Formula, Space group, System, Method, Remark, Result, lab value
Sc3GeSe2, Immm, uniaxial strain ε = +1.5% along [100], DFT-LDA, -, "density of states within about 0.2 eV of the Fermi level 0.360 states/eV per atom; energy relative to the unstrained cell 1.705 meV/atom; uniaxial stress, positive in tension 1.849 GPa", -
TiV2SiC4, P3m1, "+2.25% [0001] uniaxial strain, lateral dimensions fixed", r²SCAN, -, "density of states within about 0.2 eV of the Fermi level 0.495 states/eV per atom; energy relative to the unstrained cell 6.082 meV/atom; uniaxial stress, positive in tension 7.299 GPa", -
Fe2YGeSi, I4mm, "+1.5% equibiaxial strain in (001), other strain components zero", GGA-PBEsol, -, "density of states within about 0.2 eV of the Fermi level 0.955 states/eV per atom; largest spin moment on one atom 0.000 μB; energy relative to the unstrained cell 6.451 meV/atom; mean in-plane stress, positive in tension 4.588 GPa", -
CuGePTe, R3m, -, HSEsol, -, density of states within about 0.2 eV of the Fermi level 0.204 states/eV per atom; mean Fermi velocity 4.735 10⁵ m/s, -
Mn2BaSb2, I4/mmm, uniaxial strain ε = +1% along [100], GGA-PBEsol, not the ground state, "density of states within about 0.2 eV of the Fermi level 0.874 states/eV per atom; spin polarisation near the Fermi level -41.78 %; largest spin moment on one atom 3.463 μB; energy relative to the unstrained cell 0.420 meV/atom; uniaxial stress, positive in tension 0.535 GPa", "Mn2BaSb2 (I4/mmm): ordered moment = 3.83 μB (for Mn, at 6 K, by neutron diffraction, on a single crystal)"
RuMnTa2, Fm-3m, -, GGA-PBEsol, -, density of states within about 0.2 eV of the Fermi level 1.013 states/eV per atom; mean Fermi velocity 2.958 10⁵ m/s; shear modulus (Hill average) 80.76 GPa; Young's modulus (Hill average) 220.1 GPa; elastic constant C11 362.2 GPa; elastic constant C12 218.6 GPa, -
Ag2Mg2Ba, I4/mmm, -, rSCAN, -, density of states within about 0.2 eV of the Fermi level 0.523 states/eV per atom, -
AgZn5, P4/mmm, -, optPBE-vdW, -, density of states within about 0.2 eV of the Fermi level 0.324 states/eV per atom, -